Computed values

At the r²SCAN+rVV10 level, SnHfPb$_{2}$O$_{6}$ (space group No. 123) shows a mean electron effective mass of 0.30 electron masses.

At the PBE level, Ru$_{4}$NbMoTi$_{2}$ (space group No. 47) (-2.4% equibiaxial strain in (100)) shows a density of states within about 0.2 eV of the Fermi level of 0.850 states/eV per atom, an energy relative to the unstrained cell of 21.21 meV/atom and a mean in-plane stress, positive in tension of -9.275 GPa.

According to SevenNet-0 (machine-learned potential), SnGe$_{9}$ (space group No. 160) (uniaxially strained by -3.6% along [1$\bar{1}$00]) has a volume of 25 Å³ per atom.

According to PBE+D3(BJ), In$_{2}$PI (space group No. 156) (at 6 gigapascals) has a lattice constant a of 3.942 Å, a lattice constant c of 22.07 Å, a density of 6.503 g/cm³, a mean distance to the nearest neighbour of 2.797 Å, a shortest distance from In to its first shell of neighbours of 2.449 Å and a longest distance from In to its first shell of neighbours of 3.130 Å.

According to LDA, HgMgS$_{2}$ (space group No. 160) has a lowest optical phonon at the zone centre (negative if imaginary) of 43.04 cm⁻¹.

At the MEAM (force field) level, AlN (uniaxially strained by -1.6% along [0001]) (remark: without LO-TO splitting) shows a highest zone-center phonon frequency of 794 cm⁻¹. In the lab, AlN (F-43m) shows a highest zone-centre phonon of 646 cm⁻¹ (film, infrared spectroscopic ellipsometry).

At the HSE06 level, CrBiKO$_{3}$ (space group No. 44) shows a net magnetic moment of 0.6 μB per atom.

According to LAK, SnTiSrBaO$_{6}$ (space group No. 216) (remark: doubtful) has a hole mass (harmonic mean over directions) of 1.121 m_e.

According to rSCAN, Be$_{2}$MgAs$_{2}$ (space group No. 164) has a shear modulus (Hill average) of 52.22 GPa, a Young's modulus (Hill average) of 129.3 GPa, an elastic constant C11 of 180.8 GPa, an elastic constant C12 of 41.19 GPa and an elastic constant C13 of 32.82 GPa.

According to PBEsol, Sn$_{2}$GeS$_{3}$ (space group No. 164) has an elastic constant C44 of 58.87 GPa, a Poisson's ratio (Hill average) of 0.252, a longitudinal speed of sound in a polycrystal of 4.764 km/s, a transverse speed of sound in a polycrystal of 2.742 km/s and an elastic Debye temperature of 323.1 K.

According to LDA, 1T-PtSe$_{2}$ (space group No. 164) (-1.5% equibiaxial strain in (0001)) has a density of states within about 0.2 eV of the Fermi level of 0.259 states/eV per atom.

According to PBE+D3, AlGa$_{7}$Sb$_{8}$ (space group No. 115) (remark: doubtful: it includes the strain energy of another functional's geometry) has a formation energy of -0.2 eV per atom.